## Bi₂CsCuS₄ (Cmc2₁)
r2SCANh results
volume: 27.1 Å³/atom
experiment: volume 26.35 Å³/atom (diffraction)